Relaxed structures from a DFT study of Mo on Si's site in Si2CN4 (Aea2)

They can include metastable forms and reference structures, such as a clean host or a free molecule. Learned potentials proposed many of the starting structures, and made any amorphous part.

A periodic cell (C12MoN48Si23, charge -2), relaxed in DD-RSH-CAM with forces of up to 0.15 eV/Å left:
84
Lattice="10.9346 0 0 5.4673 -6.963 -7.2743 5.4673 6.963 -7.2743" pbc="T T T"
C 16.382 0.019 -14.366
C 10.882 0.141 -14.376
N 13.835 -1.175 -11.941
N 19.349 -1.169 -11.888
C 13.66 0.004 -11.871
C 19.099 -0.002 -11.897
N 18.8 1.149 -11.822
N 13.493 1.178 -11.743
Si 7.66 -4.156 -9.735
Si 13.142 -4.123 -9.704
Si 10.393 -2.816 -9.702
Si 15.878 -2.831 -9.705
Si 11.49 2.834 -9.699
Si 16.933 2.833 -9.697
Si 8.746 4.128 -9.703
Si 14.233 4.161 -9.683
N 10.714 -1.161 -9.49
N 16.222 -1.172 -9.5
C 10.931 0.012 -9.499
C 16.406 0.005 -9.51
N 11.145 1.184 -9.461
N 16.59 1.185 -9.482
N 17.068 -3.852 -9.104
N 8.895 -3.22 -8.951
N 14.357 -3.176 -8.96
N 11.633 -3.746 -8.946
N 7.514 3.197 -8.939
N 12.99 3.217 -8.937
N 10.25 3.765 -8.935
N 15.724 3.778 -8.939
Mo 5.946 -4.871 -7.343
Si 11.477 -4.117 -7.273
Si 8.707 -2.893 -7.256
Si 14.248 -2.837 -7.259
Si 7.671 2.797 -7.274
Si 13.191 2.843 -7.27
Si 10.419 4.148 -7.273
Si 15.966 4.295 -7.281
N 5.564 5.815 -7.165
N 11.104 -5.768 -7.081
N 8.346 -1.224 -7.063
N 13.805 -1.173 -7.107
C 8.184 -0.044 -7.091
C 13.657 0.006 -7.097
N 8.029 1.144 -7.082
N 13.494 1.193 -7.051
N 10.718 5.805 -7.066
N 15.51 -5.984 -6.626
N 7.619 -3.905 -6.481
N 12.97 -3.762 -6.513
N 10.267 -3.155 -6.525
N 15.686 -3.189 -6.507
N 6.176 3.174 -6.527
N 11.668 3.232 -6.524
N 8.915 3.743 -6.528
N 14.416 3.804 -6.546
Si 4.947 -2.85 -4.898
Si 10.421 -2.796 -4.851
Si 6.006 2.809 -4.868
Si 11.488 2.852 -4.855
Si 8.73 4.152 -4.868
Si 14.242 4.163 -4.888
Si 13.15 -4.156 -4.85
Si 7.703 -4.139 -4.832
C 10.936 0.032 -4.664
N 11.121 1.209 -4.653
N 5.262 -1.182 -4.594
N 10.747 -1.144 -4.64
C 5.462 -0.011 -4.628
N 5.658 1.172 -4.61
N 6.192 -3.746 -4.079
N 11.65 -3.726 -4.087
N 3.453 -3.24 -4.074
N 8.931 -3.18 -4.074
N 7.511 3.198 -4.103
N 13.03 3.176 -4.145
N 4.791 3.767 -4.096
N 10.243 3.804 -4.128
N 2.964 -1.171 -2.251
N 8.394 -1.159 -2.204
C 2.709 -0.011 -2.173
C 8.206 0.017 -2.226
N 8 1.192 -2.227
N 2.464 1.159 -2.058

A periodic cell (C12MoN48Si23, charge -2, net moment 4 μB), relaxed in DD-RSH-CAM with forces of up to 0.19 eV/Å left:
84
Lattice="10.9346 0 0 5.4673 -6.963 -7.2743 5.4673 6.963 -7.2743" pbc="T T T"
C 16.394 0.032 -14.377
C 21.362 -0.265 -14.193
N 19.39 -1.163 -11.943
N 13.897 -1.121 -11.905
C 19.123 0.001 -11.922
C 13.655 0.051 -11.899
N 13.413 1.215 -11.842
N 18.826 1.151 -11.832
Si 7.717 -4.159 -9.75
Si 13.186 -4.122 -9.697
Si 15.932 -2.874 -9.684
Si 10.437 -2.807 -9.715
Si 16.94 2.784 -9.708
Si 11.468 2.858 -9.725
Si 8.716 4.128 -9.675
Si 14.227 4.151 -9.688
N 16.258 -1.21 -9.474
N 10.76 -1.15 -9.54
C 10.95 0.027 -9.542
C 16.433 -0.037 -9.507
N 16.603 1.146 -9.501
N 11.138 1.205 -9.506
N 17.15 -3.859 -9.112
N 8.95 -3.217 -8.965
N 11.679 -3.73 -8.948
N 14.41 -3.212 -8.93
N 7.499 3.167 -8.924
N 12.962 3.242 -8.946
N 15.707 3.694 -8.939
N 10.232 3.763 -8.927
Mo 5.89 -4.76 -7.255
Si 11.495 -4.11 -7.276
Si 8.757 -2.848 -7.286
Si 14.2 -2.762 -7.257
N 13.564 -1.163 -7.266
Si 7.703 2.787 -7.262
Si 13.125 2.841 -7.284
Si 15.917 4.044 -7.27
Si 10.398 4.172 -7.274
C 13.513 0.018 -7.184
N 11.108 -5.755 -7.093
N 8.473 -1.169 -7.14
C 8.309 0.002 -7.111
N 13.439 1.208 -7.074
N 10.743 5.816 -7.077
N 8.169 1.189 -7.043
N 5.492 5.6 -6.987
N 15.355 -6.177 -6.791
N 7.618 -3.754 -6.498
N 12.984 -3.769 -6.51
N 10.3 -3.14 -6.528
N 15.624 -2.903 -6.456
N 6.179 3.049 -6.516
N 11.633 3.244 -6.519
N 14.387 3.737 -6.538
N 8.893 3.801 -6.517
Si 7.67 -4.074 -4.874
Si 10.421 -2.791 -4.851
Si 14.247 4.154 -4.883
Si 13.144 -4.152 -4.848
Si 4.892 -2.746 -4.839
Si 6.043 2.801 -4.829
Si 11.495 2.861 -4.845
Si 8.752 4.2 -4.848
C 10.954 0.033 -4.657
N 11.151 1.208 -4.661
N 10.754 -1.143 -4.616
C 5.462 0.023 -4.455
N 5.745 1.183 -4.5
N 5.184 -1.126 -4.346
N 13.031 3.209 -4.154
N 6.166 -3.685 -4.096
N 11.639 -3.744 -4.088
N 8.924 -3.17 -4.076
N 7.538 3.239 -4.088
N 4.811 3.771 -4.111
N 10.254 3.802 -4.114
N 3.42 -3.242 -4.042
N 2.72 1.161 -2.382
C 2.792 -0.021 -2.284
N 8.016 1.177 -2.27
N 2.874 -1.208 -2.156
N 8.48 -1.159 -2.153
C 8.251 0.012 -2.223

A periodic cell (C12MoN48Si23, charge -4, net moment 2 μB), relaxed in DD-RSH-CAM with forces of up to 0.15 eV/Å left:
84
Lattice="10.9346 0 0 5.4673 -6.963 -7.2743 5.4673 6.963 -7.2743" pbc="T T T"
C 11.185 0.05 -14.469
C 16.391 0.051 -14.371
N 13.871 -1.128 -11.907
N 19.301 -1.226 -11.776
C 18.954 -0.086 -11.784
C 13.692 0.056 -11.832
N 18.535 1.038 -11.716
N 13.523 1.223 -11.694
Si 8.705 4.033 -9.752
Si 7.658 -4.218 -9.686
Si 10.402 -2.808 -9.653
Si 16.923 2.827 -9.726
Si 11.492 2.875 -9.697
Si 14.243 4.193 -9.667
Si 13.18 -4.069 -9.649
Si 15.969 -2.868 -9.646
N 16.345 -1.201 -9.474
N 10.702 -1.135 -9.481
C 10.943 0.034 -9.501
N 11.184 1.203 -9.471
C 16.446 -0.01 -9.446
N 16.543 1.178 -9.369
N 17.086 -3.951 -9.059
N 11.67 -3.695 -8.896
N 8.914 -3.254 -8.924
N 14.403 -3.114 -8.945
N 7.507 3.14 -8.903
N 12.977 3.284 -8.904
N 10.223 3.744 -8.915
N 15.701 3.75 -8.874
Si 14.246 -2.709 -7.257
Si 10.397 4.179 -7.27
Si 15.942 4.227 -7.254
Si 11.542 -4.078 -7.197
Si 8.724 -2.916 -7.228
N 13.578 -1.101 -7.219
Si 7.683 2.79 -7.244
Si 13.176 2.914 -7.243
N 11.14 -5.745 -7.084
N 8.387 -1.212 -7.091
C 8.211 -0.039 -7.057
C 13.551 0.082 -7.128
N 5.491 5.818 -7.104
N 10.702 5.836 -7.088
Mo 5.632 -4.958 -7.035
N 8.047 1.152 -6.985
N 13.502 1.276 -7.005
N 7.621 -3.891 -6.476
N 13.07 -3.781 -6.539
N 10.296 -3.139 -6.496
N 15.716 -2.774 -6.501
N 6.188 3.193 -6.478
N 11.666 3.301 -6.494
N 8.912 3.767 -6.49
N 14.418 3.849 -6.485
N 15.199 -5.389 -5.88
Si 13.899 -4.606 -5.212
Si 4.969 -2.763 -4.855
Si 7.701 -4.094 -4.838
Si 10.437 -2.804 -4.791
Si 6.043 2.841 -4.811
Si 11.492 2.871 -4.826
Si 14.236 4.14 -4.809
Si 8.765 4.199 -4.823
N 10.669 -1.096 -4.677
C 10.886 0.067 -4.696
N 11.082 1.248 -4.698
N 5.716 1.208 -4.565
C 5.47 0.038 -4.48
N 5.225 -1.115 -4.34
N 3.539 -3.374 -4.077
N 8.883 -3.097 -4.06
N 13.035 3.149 -4.113
N 7.538 3.252 -4.055
N 4.81 3.777 -4.055
N 10.272 3.835 -4.092
N 6.231 -3.656 -4.049
N 11.574 -3.658 -4.002
N 2.88 -1.274 -2.288
C 2.773 -0.084 -2.32
N 2.691 1.105 -2.333
C 8.25 0.062 -2.174
N 8.017 1.231 -2.207
N 8.455 -1.112 -2.123

A periodic cell (C12MoN48Si23, charge -1, net moment 1 μB), relaxed in DD-RSH-CAM with forces of up to 0.19 eV/Å left:
84
Lattice="10.9346 0 0 5.4673 -6.963 -7.2743 5.4673 6.963 -7.2743" pbc="T T T"
C 16.4 0.025 -14.358
N 19.385 -1.172 -11.969
N 13.865 -1.124 -11.884
C 19.157 -0.001 -11.94
C 13.668 0.054 -11.896
N 13.469 1.227 -11.863
N 18.917 1.164 -11.864
Si 7.72 -4.132 -9.726
Si 13.181 -4.133 -9.688
Si 10.447 -2.808 -9.71
Si 15.91 -2.841 -9.685
Si 11.466 2.844 -9.709
Si 16.953 2.788 -9.695
Si 8.713 4.142 -9.652
Si 14.226 4.153 -9.669
N 10.785 -1.159 -9.536
C 10.958 0.02 -9.533
C 16.424 -0.022 -9.481
N 16.654 1.148 -9.487
N 11.13 1.2 -9.495
N 16.192 -1.185 -9.433
N 17.155 -3.788 -9.076
N 8.958 -3.202 -8.953
N 11.676 -3.742 -8.935
N 14.401 -3.206 -8.919
N 7.5 3.185 -8.902
N 12.959 3.238 -8.939
N 15.706 3.681 -8.924
N 10.233 3.769 -8.923
Si 11.502 -4.124 -7.263
Si 8.792 -2.82 -7.277
Si 14.167 -2.759 -7.26
Si 13.111 2.836 -7.277
Si 15.906 3.988 -7.251
Si 10.397 4.17 -7.262
Mo 5.822 -4.41 -7.198
N 13.592 -1.169 -7.181
Si 7.708 2.787 -7.245
N 15.705 -6.099 -7.117
N 11.125 -5.763 -7.065
N 8.508 -1.158 -7.124
C 8.331 0.012 -7.098
C 13.514 0.014 -7.146
N 13.413 1.199 -7.076
N 10.738 5.813 -7.065
N 8.179 1.194 -7.035
C 16.027 6.686 -7.039
N 5.457 5.544 -6.921
N 12.994 -3.775 -6.494
N 7.619 -3.705 -6.484
N 10.308 -3.157 -6.508
N 6.18 3.021 -6.5
N 11.629 3.241 -6.504
N 14.381 3.705 -6.519
N 8.888 3.808 -6.506
N 15.614 -2.949 -6.422
Si 7.697 -4.075 -4.854
Si 14.245 4.139 -4.87
Si 13.152 -4.149 -4.831
Si 10.434 -2.791 -4.834
Si 4.898 -2.743 -4.781
Si 6.048 2.795 -4.811
Si 11.489 2.856 -4.832
Si 8.751 4.204 -4.838
N 10.779 -1.148 -4.599
C 10.958 0.032 -4.633
N 11.136 1.21 -4.628
N 5.739 1.181 -4.454
N 5.201 -1.132 -4.365
C 5.469 0.024 -4.445
N 11.649 -3.754 -4.075
N 6.166 -3.716 -4.099
N 8.933 -3.157 -4.059
N 7.544 3.235 -4.079
N 13.027 3.197 -4.128
N 4.811 3.762 -4.103
N 10.255 3.812 -4.103
N 3.417 -3.213 -4.028
C 2.749 -0.003 -2.195
C 8.256 0.01 -2.201
N 2.605 1.18 -2.198
N 8.031 1.176 -2.247
N 2.886 -1.188 -2.145
N 8.477 -1.162 -2.124

A periodic cell (C12MoN48Si23, charge -1, net moment 3 μB), relaxed in DD-RSH-CAM with forces of up to 0.14 eV/Å left:
84
Lattice="10.9346 0 0 5.4673 -6.963 -7.2743 5.4673 6.963 -7.2743" pbc="T T T"
C 16.41 0.026 -14.351
N 19.37 -1.177 -11.952
N 13.878 -1.123 -11.887
C 19.151 -0.005 -11.921
C 13.659 0.051 -11.913
N 13.43 1.221 -11.902
N 18.92 1.162 -11.839
Si 7.718 -4.112 -9.713
Si 13.177 -4.14 -9.69
Si 10.452 -2.804 -9.707
Si 15.906 -2.82 -9.69
Si 11.477 2.85 -9.7
Si 16.962 2.803 -9.688
Si 14.238 4.148 -9.662
Si 8.731 4.153 -9.663
N 10.794 -1.155 -9.529
C 10.965 0.024 -9.528
C 16.416 -0.004 -9.482
N 11.136 1.204 -9.492
N 16.652 1.164 -9.478
N 16.176 -1.167 -9.444
N 17.154 -3.753 -9.065
N 11.678 -3.74 -8.931
N 8.963 -3.19 -8.945
N 14.41 -3.231 -8.92
N 7.516 3.201 -8.91
N 12.976 3.221 -8.93
N 15.723 3.704 -8.918
N 10.245 3.777 -8.92
Si 11.497 -4.12 -7.26
Si 8.788 -2.806 -7.268
Si 14.196 -2.809 -7.254
Si 7.712 2.808 -7.251
Si 13.129 2.813 -7.268
Si 10.416 4.171 -7.259
Mo 5.864 -4.534 -7.235
Si 15.907 4.027 -7.246
N 15.47 -6.112 -7.14
N 11.118 -5.76 -7.064
N 13.683 -1.194 -7.146
N 8.511 -1.14 -7.124
C 8.331 0.03 -7.098
C 13.569 -0.012 -7.122
N 13.435 1.172 -7.063
N 10.761 5.811 -7.051
N 8.174 1.211 -7.034
C 15.868 6.702 -7.043
N 5.411 5.592 -6.905
N 12.992 -3.786 -6.492
N 7.62 -3.692 -6.48
N 10.309 -3.145 -6.505
N 6.189 3.064 -6.502
N 11.639 3.224 -6.502
N 14.388 3.696 -6.513
N 8.903 3.817 -6.509
N 15.641 -3.068 -6.436
Si 7.704 -4.061 -4.855
Si 14.247 4.139 -4.867
Si 13.157 -4.153 -4.825
Si 4.919 -2.766 -4.808
Si 10.441 -2.791 -4.83
Si 6.051 2.805 -4.819
Si 11.491 2.852 -4.828
Si 8.753 4.201 -4.841
N 10.783 -1.148 -4.592
C 10.96 0.031 -4.624
N 11.136 1.21 -4.612
C 5.472 0.021 -4.509
N 5.732 1.183 -4.511
N 5.207 -1.136 -4.447
N 11.654 -3.75 -4.072
N 6.185 -3.706 -4.084
N 8.946 -3.174 -4.051
N 7.542 3.24 -4.076
N 13.031 3.192 -4.121
N 4.813 3.763 -4.098
N 10.26 3.82 -4.103
N 3.432 -3.21 -4.038
N 7.994 1.162 -2.277
N 2.9 -1.17 -2.154
C 2.737 0.011 -2.173
C 8.236 0 -2.216
N 8.468 -1.169 -2.131
N 2.562 1.193 -2.137

A periodic cell (C12MoN48Si23, net moment 2 μB), relaxed in HSE06 with forces of up to 0.22 eV/Å left:
84
Lattice="10.9346 0 0 5.4673 -6.963 -7.2743 5.4673 6.963 -7.2743" pbc="T T T"
C 16.39 0.023 -14.337
C 10.779 -0.252 -14.205
N 13.84 -1.156 -11.867
N 19.348 -1.174 -11.926
C 13.658 0.03 -11.866
C 19.149 0.008 -11.915
N 18.948 1.188 -11.856
N 13.471 1.213 -11.813
Si 7.734 -4.14 -9.752
Si 13.176 -4.147 -9.701
Si 10.448 -2.8 -9.724
Si 15.888 -2.806 -9.74
Si 11.459 2.844 -9.716
Si 16.953 2.797 -9.723
Si 8.709 4.144 -9.673
Si 14.223 4.15 -9.69
N 10.788 -1.163 -9.486
C 10.947 0.024 -9.5
C 16.407 -0.009 -9.482
N 11.105 1.212 -9.464
N 16.618 1.167 -9.481
N 16.191 -1.184 -9.427
N 17.149 -3.752 -9.09
N 11.67 -3.753 -8.954
N 8.947 -3.195 -8.973
N 12.966 3.22 -8.964
N 15.719 3.71 -8.951
N 10.238 3.797 -8.953
N 14.418 -3.228 -8.923
N 7.51 3.155 -8.938
Mo 5.818 -4.288 -7.261
Si 11.488 -4.13 -7.282
Si 8.771 -2.845 -7.296
Si 14.14 -2.742 -7.284
Si 7.705 2.763 -7.275
Si 13.115 2.85 -7.293
Si 15.907 3.975 -7.273
Si 10.389 4.17 -7.282
N 13.583 -1.164 -7.171
N 8.385 -1.218 -7.054
C 8.282 -0.026 -7.073
C 13.529 0.031 -7.128
N 11.097 -5.754 -7.042
N 8.191 1.168 -7.041
N 13.456 1.22 -7.041
N 10.747 5.802 -7.034
N 16.058 -6.028 -6.884
N 5.512 5.535 -6.922
N 7.595 -3.815 -6.521
N 12.999 -3.786 -6.524
N 10.288 -3.153 -6.533
N 15.637 -2.918 -6.461
N 6.164 2.981 -6.526
N 11.617 3.221 -6.535
N 8.871 3.806 -6.539
N 14.374 3.757 -6.546
Si 10.418 -2.79 -4.857
Si 11.487 2.845 -4.862
Si 8.74 4.182 -4.868
Si 14.244 4.154 -4.88
Si 7.686 -4.112 -4.842
Si 13.144 -4.141 -4.848
Si 4.909 -2.732 -4.778
Si 6.041 2.796 -4.824
N 10.78 -1.158 -4.597
C 10.95 0.029 -4.621
N 11.12 1.216 -4.594
N 5.245 -1.143 -4.351
C 5.471 0.031 -4.417
N 5.696 1.204 -4.409
N 13.031 3.178 -4.153
N 11.629 -3.767 -4.11
N 6.149 -3.745 -4.122
N 3.404 -3.176 -4.068
N 8.908 -3.149 -4.093
N 7.548 3.206 -4.095
N 4.823 3.796 -4.126
N 10.26 3.825 -4.141
C 2.715 -0.006 -2.177
C 8.256 0.002 -2.178
N 2.573 1.186 -2.163
N 8.055 1.182 -2.193
N 2.843 -1.197 -2.129
N 8.464 -1.177 -2.11

A periodic cell (C12MoN48Si23, charge -1, net moment 3 μB), relaxed in HSE06 with forces of up to 0.13 eV/Å left:
84
Lattice="10.9346 0 0 5.4673 -6.963 -7.2743 5.4673 6.963 -7.2743" pbc="T T T"
C 16.338 0.009 -14.313
C 10.793 -0.297 -13.774
N 10.714 0.828 -13.373
N 13.711 -1.192 -11.882
N 19.271 -1.229 -11.903
C 19.08 -0.042 -11.888
C 13.613 0.004 -11.825
N 18.866 1.135 -11.822
N 13.518 1.194 -11.712
Si 13.136 -4.169 -9.695
Si 7.628 -4.108 -9.707
Si 10.411 -2.83 -9.716
Si 15.826 -2.757 -9.721
Si 11.432 2.827 -9.696
Si 16.935 2.821 -9.7
Si 14.187 4.118 -9.671
Si 8.705 4.173 -9.683
N 10.753 -1.184 -9.492
N 15.936 -1.084 -9.498
C 10.896 0.007 -9.491
C 16.311 0.048 -9.48
N 11.033 1.198 -9.434
N 16.677 1.187 -9.413
N 17.113 -3.589 -9.078
N 8.922 -3.234 -8.96
N 11.629 -3.783 -8.949
N 14.353 -3.232 -8.938
N 7.487 3.225 -8.926
N 12.944 3.17 -8.934
N 15.688 3.716 -8.932
N 10.222 3.809 -8.937
Mo 5.896 -4.582 -7.292
Si 11.45 -4.142 -7.271
Si 8.726 -2.873 -7.279
Si 14.174 -2.842 -7.262
Si 7.673 2.762 -7.278
Si 13.089 2.785 -7.266
Si 10.365 4.149 -7.258
Si 15.879 3.998 -7.248
N 8.341 -1.229 -7.069
N 13.657 -1.235 -7.074
C 8.25 -0.037 -7.107
C 13.535 -0.046 -7.075
N 8.178 1.162 -7.098
N 11.021 -5.766 -7.042
N 13.394 1.144 -7.028
N 10.715 5.783 -6.989
N 5.468 5.536 -6.92
N 7.615 -3.874 -6.493
N 12.966 -3.844 -6.518
N 10.27 -3.138 -6.524
N 15.643 -3.136 -6.487
N 6.133 2.959 -6.525
N 11.588 3.189 -6.512
N 14.344 3.7 -6.525
N 8.842 3.786 -6.526
Si 14.203 4.102 -4.864
Si 8.688 4.161 -4.857
Si 7.668 -4.151 -4.829
Si 13.121 -4.178 -4.837
Si 4.902 -2.845 -4.845
Si 10.391 -2.802 -4.841
Si 5.997 2.742 -4.827
Si 11.436 2.838 -4.828
N 10.757 -1.168 -4.568
C 10.888 0.024 -4.593
N 11.013 1.217 -4.562
N 5.219 -1.208 -4.503
C 5.427 -0.033 -4.497
N 5.628 1.15 -4.418
N 6.153 -3.757 -4.078
N 11.61 -3.771 -4.095
N 3.394 -3.217 -4.062
N 8.886 -3.165 -4.074
N 7.511 3.146 -4.1
N 13.005 3.103 -4.139
N 4.79 3.761 -4.119
N 10.22 3.852 -4.136
N 2.866 -1.135 -2.194
C 8.201 -0.027 -2.153
N 8.024 1.159 -2.153
N 8.384 -1.21 -2.098
C 2.586 0.026 -2.106
N 2.276 1.19 -1.96

A periodic cell (C12MoN48Si23, charge -2, net moment 4 μB), relaxed in HSE06 with forces of up to 0.24 eV/Å left:
84
Lattice="10.9346 0 0 5.4673 -6.963 -7.2743 5.4673 6.963 -7.2743" pbc="T T T"
C 16.397 0.036 -14.358
C 21.396 -0.209 -14.19
N 19.358 -1.172 -11.912
N 13.878 -1.135 -11.866
C 13.658 0.048 -11.865
C 19.109 0.002 -11.883
N 13.438 1.223 -11.8
N 18.829 1.163 -11.777
Si 7.717 -4.169 -9.758
Si 13.178 -4.121 -9.715
Si 15.939 -2.879 -9.686
Si 10.43 -2.807 -9.729
Si 16.943 2.785 -9.716
Si 11.473 2.858 -9.734
Si 8.719 4.128 -9.689
Si 14.231 4.151 -9.699
N 10.779 -1.159 -9.524
C 10.947 0.028 -9.529
C 16.43 -0.038 -9.478
N 11.11 1.216 -9.487
N 16.572 1.157 -9.471
N 16.282 -1.223 -9.441
N 17.14 -3.897 -9.112
N 11.666 -3.743 -8.965
N 8.935 -3.198 -8.983
N 14.402 -3.204 -8.954
N 12.979 3.214 -8.961
N 15.728 3.733 -8.954
N 7.516 3.14 -8.944
N 10.245 3.787 -8.947
Mo 5.857 -4.799 -7.262
Si 11.495 -4.103 -7.286
Si 8.739 -2.859 -7.297
Si 14.212 -2.773 -7.273
Si 7.705 2.789 -7.271
Si 13.144 2.835 -7.29
Si 15.932 4.093 -7.28
Si 10.404 4.174 -7.284
N 13.543 -1.184 -7.249
C 13.526 0.007 -7.162
N 11.083 -5.739 -7.071
N 8.423 -1.187 -7.114
C 8.291 -0.003 -7.085
N 10.774 5.809 -7.053
N 8.186 1.195 -7.008
N 13.488 1.206 -7.039
N 5.526 5.643 -6.967
N 15.307 -6.145 -6.776
N 14.388 3.777 -6.562
N 7.611 -3.809 -6.53
N 12.999 -3.789 -6.524
N 10.298 -3.121 -6.548
N 15.661 -2.906 -6.495
N 6.171 3.053 -6.541
N 11.635 3.225 -6.541
N 8.887 3.822 -6.536
Si 13.142 -4.152 -4.853
Si 7.667 -4.086 -4.892
Si 4.9 -2.751 -4.866
Si 10.415 -2.792 -4.863
Si 6.042 2.804 -4.851
Si 11.498 2.859 -4.858
Si 8.761 4.199 -4.857
Si 14.249 4.157 -4.896
N 10.778 -1.155 -4.591
C 10.951 0.032 -4.639
N 11.119 1.218 -4.642
C 5.457 0.021 -4.458
N 5.718 1.193 -4.503
N 5.199 -1.141 -4.341
N 13.041 3.19 -4.171
N 11.626 -3.76 -4.105
N 6.159 -3.705 -4.116
N 3.422 -3.225 -4.067
N 8.909 -3.154 -4.097
N 7.544 3.227 -4.113
N 4.822 3.789 -4.132
N 10.273 3.824 -4.126
N 2.765 1.167 -2.378
C 2.801 -0.024 -2.276
N 8.018 1.184 -2.267
C 8.236 0.008 -2.215
N 2.848 -1.219 -2.137
N 8.446 -1.172 -2.131

A periodic cell (C12MoN48Si23, charge -4, net moment 2 μB), relaxed in HSE06 with forces of up to 0.19 eV/Å left:
84
Lattice="10.9346 0 0 5.4673 -6.963 -7.2743 5.4673 6.963 -7.2743" pbc="T T T"
C 16.385 0.058 -14.361
N 13.85 -1.139 -11.898
C 18.925 -0.093 -11.755
C 13.694 0.052 -11.804
N 19.287 -1.234 -11.719
N 18.498 1.037 -11.713
N 13.547 1.229 -11.638
Si 8.697 4.025 -9.758
Si 7.658 -4.233 -9.693
Si 13.183 -4.06 -9.656
Si 10.393 -2.806 -9.658
Si 16.924 2.815 -9.745
Si 11.497 2.883 -9.707
Si 14.251 4.197 -9.685
Si 15.98 -2.88 -9.644
N 16.403 -1.225 -9.451
N 10.695 -1.137 -9.455
C 10.935 0.04 -9.482
N 11.173 1.217 -9.454
C 16.458 -0.023 -9.431
N 16.512 1.177 -9.358
N 17.075 -3.998 -9.055
N 14.399 -3.083 -8.96
N 11.663 -3.701 -8.913
N 8.895 -3.244 -8.939
N 7.515 3.099 -8.919
N 12.991 3.275 -8.921
N 10.229 3.766 -8.934
N 15.719 3.772 -8.901
Si 14.252 -2.693 -7.264
Si 13.191 2.93 -7.252
Si 10.394 4.179 -7.28
Si 15.968 4.259 -7.269
C 5.769 -6.882 -7.204
Si 11.532 -4.065 -7.211
Si 8.703 -2.931 -7.239
N 13.548 -1.096 -7.215
Si 7.68 2.778 -7.249
N 11.128 -5.729 -7.071
N 8.329 -1.24 -7.071
C 13.56 0.096 -7.117
N 5.578 5.822 -7.102
N 10.702 5.835 -7.073
Mo 5.627 -4.975 -7.036
C 8.189 -0.055 -7.032
N 13.55 1.297 -6.981
N 8.06 1.147 -6.947
N 13.064 -3.766 -6.552
N 7.617 -3.948 -6.498
N 10.285 -3.121 -6.515
N 15.74 -2.736 -6.526
N 6.176 3.169 -6.494
N 11.667 3.294 -6.512
N 8.906 3.77 -6.503
N 14.421 3.896 -6.508
N 15.18 -5.343 -5.897
Si 13.85 -4.59 -5.205
Si 4.967 -2.762 -4.87
Si 7.702 -4.112 -4.848
Si 10.446 -2.811 -4.805
Si 6.041 2.838 -4.82
Si 11.496 2.875 -4.839
Si 14.241 4.144 -4.82
Si 8.769 4.192 -4.83
N 10.699 -1.109 -4.665
C 10.891 0.065 -4.69
N 11.058 1.258 -4.693
N 5.698 1.211 -4.537
C 5.457 0.033 -4.449
N 5.212 -1.128 -4.297
N 6.227 -3.664 -4.068
N 3.527 -3.37 -4.092
N 8.88 -3.087 -4.085
N 13.045 3.129 -4.129
N 7.547 3.233 -4.07
N 4.82 3.798 -4.068
N 10.287 3.855 -4.101
N 11.593 -3.697 -4.042
N 2.831 -1.294 -2.28
C 2.769 -0.094 -2.311
N 2.735 1.105 -2.32
C 8.258 0.068 -2.159
N 8.041 1.247 -2.186
N 8.446 -1.116 -2.106

A periodic cell (C12MoN48Si23, charge -4), relaxed in r2SCAN with forces of up to 0.47 eV/Å left:
84
Lattice="10.9346 0 0 5.4673 -6.963 -7.2743 5.4673 6.963 -7.2743" pbc="T T T"
C 16.392 0.056 -14.359
N 13.882 -1.124 -11.891
C 18.962 -0.081 -11.771
C 13.704 0.067 -11.782
N 19.26 -1.246 -11.706
N 18.573 1.07 -11.734
N 13.539 1.247 -11.587
Si 8.681 4.011 -9.754
Si 7.655 -4.252 -9.706
Si 13.177 -4.041 -9.655
Si 10.375 -2.805 -9.659
Si 16.909 2.803 -9.748
Si 11.489 2.888 -9.71
Si 14.251 4.209 -9.682
Si 15.979 -2.889 -9.649
C 10.922 0.043 -9.472
N 16.443 -1.252 -9.442
N 10.663 -1.136 -9.443
C 16.471 -0.041 -9.427
N 11.179 1.224 -9.437
N 16.501 1.166 -9.349
N 17.058 -4.035 -9.067
N 14.4 -3.072 -8.959
N 11.653 -3.69 -8.913
N 8.875 -3.248 -8.939
N 7.505 3.073 -8.92
N 12.98 3.294 -8.927
N 10.217 3.763 -8.938
N 15.713 3.767 -8.902
C 5.906 -6.9 -7.259
Si 14.245 -2.649 -7.272
N 13.487 -1.083 -7.263
Si 13.187 2.949 -7.259
Si 10.379 4.179 -7.286
Si 15.975 4.278 -7.267
Si 11.534 -4.065 -7.213
Si 8.681 -2.947 -7.236
Si 7.67 2.768 -7.245
N 11.155 -5.728 -7.064
Mo 5.708 -5.079 -7.085
C 13.532 0.115 -7.142
N 5.616 5.806 -7.069
N 10.692 5.83 -7.07
N 8.297 -1.267 -7.046
C 8.173 -0.07 -7.018
N 13.555 1.317 -6.977
N 8.064 1.139 -6.935
N 13.074 -3.752 -6.568
N 7.594 -3.974 -6.488
N 10.272 -3.132 -6.522
N 15.717 -2.673 -6.507
N 6.161 3.148 -6.496
N 11.656 3.297 -6.522
N 8.893 3.771 -6.501
N 14.411 3.911 -6.51
N 15.214 -5.348 -5.974
Si 13.891 -4.558 -5.241
Si 4.961 -2.717 -4.858
Si 11.493 2.865 -4.852
Si 7.695 -4.11 -4.832
Si 10.433 -2.823 -4.812
Si 6.041 2.848 -4.819
Si 14.233 4.144 -4.824
Si 8.773 4.202 -4.829
N 10.728 -1.134 -4.664
C 10.896 0.052 -4.702
N 11.038 1.254 -4.712
N 5.727 1.219 -4.507
C 5.467 0.043 -4.399
N 5.211 -1.121 -4.216
N 6.206 -3.67 -4.079
N 11.565 -3.731 -4.054
N 3.523 -3.358 -4.095
N 8.861 -3.06 -4.088
N 13.04 3.116 -4.136
N 7.542 3.257 -4.068
N 4.81 3.794 -4.069
N 10.29 3.844 -4.106
N 2.8 -1.313 -2.262
C 2.76 -0.107 -2.31
N 2.767 1.101 -2.334
C 8.264 0.085 -2.153
N 8.05 1.273 -2.166
N 8.455 -1.105 -2.099
